DFT results

potassium strontium gallium hydride KSrGaH6 [F-43m, cubic]; r2SCAN+rVV10; computed band gap 1.62 eV
Cd5Te4I2 [P-3m1, trigonal]; HSE; computed band gap 0.00 eV
CdGeTeO6 [P312, trigonal]; HSE; computed band gap 3.87 eV
Si2Cl3F [Cm, monoclinic]; r2SCAN+rVV10; computed band gap 2.10 eV
Nb5N7 [C2/m]; r²SCAN; computed band gap 0.00 eV
tritin tetroxide [Pccn, orthorhombic]; HSE; computed band gap 2.74 eV; vs experimental value: Sn3O4 (phase not stated): band gap = 2.9 eV (approximate value)
rubidium palladium carbide Rb2PdC2 [P-3m1, trigonal]; HSE; computed band gap 2.42 eV; vs experimental value: optical gap = 2.77 eV (at the absorption edge's inflection point, at an unstated temperature, by diffuse reflectance, on a powder)
copper zinc gallium sulfide CuZn2GaS4 [Pmn21, orthorhombic]; HSE; computed band gap 2.73 eV